Simulation summary

When CdSiN$_{2}$ in R-3m (at the lattice parameters of CdCN$_{2}$) is calculated with PET-OMat-S (machine-learned potential), the lowest optical phonon frequency at Γ (imaginary shown as negative) is 50.56 cm^-1.
We ran r2SCAN+rVV10 on nickel platinum boride (Ni$_{5}$PtB$_{6}$) in Cm and found that its DOS near E$_{F}$ (about ±0.4 eV) is 0.271 states/eV per atom.
We ran DFT (PBEsol) on zinc aluminum telluride (Zn$_{3}$Al$_{2}$Te$_{6}$) in R3 and found that its V/N is 29.4 Å3/atom.
We ran DFT-LDA on Na3ClBr2 in P-3m1 and found that its c$_{13}$ is 20.82 GPa, its c$_{33}$ is 40.66 GPa, its c$_{44}$ is 20.13 GPa, its VRH Poisson's ratio is 0.273, its speed of sound (longitudinal, polycrystalline) is 3.877 km s⁻¹ and its isotropic aggregate V$_{S}$ is 2.166 km s⁻¹.
We ran r2SCAN meta-GGA on Y2CN2O2 in P63/mmc (+1.5% uniaxial strain along [0001]) and found that its static dielectric constant κ is 11.4.
We ran PET-OMat-S (machine-learned potential) on ordered Sc$_{0.25}$Ga$_{0.5}$Al$_{0.25}$N in P-42m (-1.6% (100) biaxial strain) and found that its V/N is 12.0 Å3/atom.
When francium palladium hydride (Fr$_{2}$PdH$_{6}$) in Fm-3m (P = 4 GPa) is calculated with DFT (PBEsol), the static dielectric constant κ is 5.5.
We ran LAK on ordered Sc$_{0.25}$Ga$_{0.25}$Al$_{0.5}$N in Pmm2 and found that its effective mass of electrons is 0.58 m_0.
When ordered Cd$_{0.6}$Zn$_{0.4}$Te in R3m (-1.5% [11-20] uniaxial strain) is calculated with Stillinger-Weber (force field) (remark: without LO-TO splitting), the ω$_{max}$(Γ) is 268 cm^-1.
We ran r2SCAN meta-GGA on scandium(III) oxide (Sc$_{2}$O$_{3}$) in R-3 (at the lattice parameters of In$_{2}$O$_{3}$) and found that its lowest optical phonon frequency at Γ (imaginary shown as negative) is 165.9 cm^-1, its one-third of the trace of the high-frequency dielectric tensor is 4.162, its long-wavelength refractive index n$_{∞}$ averaged over polarisation directions is 2.040 and its birefringence (n$_{e}$ − n$_{o}$) is -0.125. Measurements on unstrained Sc2O3 (Ia-3) find an electronic permittivity of 4 (from n squared) and a refractive index of 1.88 (at 550 nm).
When BeMgZn2Te4 in P-42m is calculated with WC (remark: doubtful: it includes the strain energy of another functional's geometry), the formation energy referenced to the P-43m phases of BeZn$_{3}$Te$_{4}$ and BeMg$_{3}$Te$_{4}$ is 14.32 meV atom⁻¹.
When the Ti-Ni-Cu-Al compound TiNiCuAl in F-43m (-0.5% (001) biaxial strain) is calculated with r2SCAN meta-GGA, the lowest optical phonon frequency at Γ (imaginary shown as negative) is 133.4 cm^-1.
We ran rev-vdW-DF2 on the Ti-Au-Zn-Al compound TiAuZnAl in F-43m and found that its V/N is 16.0 Å3/atom.
When Cs$_{2}$PbF$_{2}$Cl$_{2}$ in I4/mmm is calculated with DFT (PBEsol), the static dielectric constant κ is 13.0.
We ran WC on strontium gallium aluminum telluride (SrGaAlTe$_{4}$) in P4/nbm and found that its heat of formation is -0.78 eV atom⁻¹.
When the Mg-La-Ni-Bi compound MgLaNi$_{2}$Bi$_{2}$ in P-3m1 is calculated with SCAN, the DOS near E$_{F}$ (about ±0.2 eV) is 0.565 states/eV per atom.
When wurtzite carborundum (+0.5% [11-20] uniaxial strain) is calculated with SCAN, the calculated bandgap energy is 2.64 eV. In the lab, unstrained SiC (2H, P63mc) shows a band gap of 3.2 eV.
When the Mg-Au-Al compound Mg$_{3}$Au$_{4}$Al in P4/mmm is calculated with DFT (PBEsol), the DOS near E$_{F}$ (about ±0.2 eV) is 0.298 states/eV per atom.
When titanium(IV) sulfide (TiS$_{2}$) in P6$_{3}$mc (+0.8% (0001) biaxial strain) is calculated with rVV10, the V/N is 20.1 Å3/atom. In experiments on unstrained TiS2 (C2/m), the volume is 39.12 Å³/atom (diffraction).
We ran DFT (PBEsol) on AlB2-type HfB2 in P6/mmm and found that its V/N is 9.7 Å3/atom. When it is measured, the volume is 9.90 Å³/atom (diffraction).
We ran HSE06 hybrid DFT on BeTe in F-43m and found that its calculated bandgap energy is 2.70 eV. Experiment gives it a band gap of 2.8 eV (zinc blende, 300 K, indirect, optical reflection).
When K$_{2}$P$_{2}$SO$_{5}$ in Imm2 is calculated with HISS, the calculated E$_{g}$ (direct) is 6.235 eV.
We ran N12 on ordered Hg$_{0.8}$Zn$_{0.2}$Se$_{0.2}$Te$_{0.8}$ in R3m and found that its V/N is 32.8 Å3/atom.
When NaLi2KI4 in I-42m is calculated with SevenNet-0 (machine-learned potential), the bulk modulus B is 11 GPa.